crystal, space group, method, result, experimental value
monoclinic Li2Se3Sn, Cc, r2SCAN+rVV10, V/N 25 Å³/atom, "volume = 25.08 Å³/atom (173 K, diffraction)"
YScH4, P4/mmm, DFT-r2SCAN, V/N 10 Å³/atom, -
rhombohedral B2CaMg2Ni7, R-3m, DFT-r2SCAN, V/N 12 Å³/atom, -
triclinic iron oxyhydroxide, P1, DFT-r2SCAN, signed distance to the hull of all other phases (positive above) 79 meV atom⁻¹, -
triclinic sodium oxalate, P-1, DFT-HSE06, low-frequency dielectric constant 5, -
tetragonal Br4Cs2Mo, P4/mmm, r2SCAN+rVV10, V/N 36 Å³/atom, -
triclinic BrCl5Cu, P-1, r2SCAN+rVV10, heat of formation -0.4 eV atom⁻¹, -
rhombohedral NiO6PoRa2, R-3m, r2SCAN+U, mass density 8.78 g/cc; signed distance to the hull of all other phases (positive above) -3 meV atom⁻¹, -
Gd3CNF2, P-3m1, r2SCAN+rVV10, V/N 16 Å³/atom, -
LuAsTe, P4/nmm, DFT-r2SCAN, heat of formation -1.2 eV atom⁻¹, -
Mg(NH2)Br, C2221, DFT-HSE06, calculated minimum direct band gap 5.40 eV, -
Mn2OSe, I-42d, DFT-r2SCAN, net magnetization 0.0 μB/atom, -
cubic actinium nitride, Fm-3m, optB88-vdW, mass density 9.46 g/cc; density of states at the Fermi energy 0.11 per eV per atom, -
red mercuric iodide, -, vdW-DF3-opt2, V/N 40 Å³/atom, volume = 39.46 Å³/atom (diffraction)
Sr2Cr(BO3)2, C2/m, r2SCAN+rVV10, incompressibility 87 GPa, -
SrBi2O4, C2/m, r2SCAN+rVV10, heat of formation -1.9 eV atom⁻¹, -